Calculated properties

At the DFT-PBE level, β-MnO2 (remark: not the ground state) shows a volume per atom of 9.5 A^3/atom. Experimentally, it has a volume of 9.21 Å³/atom (diffraction). According to Vashishta (force field), SiO2 (P212121, #19) ((100) plane strained biaxially by -1.5%) has a volume per atom of 13.2 A^3/atom. As measured, unstrained SiO2 (P212121) has a volume of 15.57 Å³/atom (diffraction). According to DFT-r2SCAN, Ca3SeTe2 (P-6m2, #187) has a calculated minimum vertical band gap of 2.922 eV. According to PBE+U, TiZr3Se8 (Pmm2, #25) has a calculated minimum vertical band gap of 0.545 eV.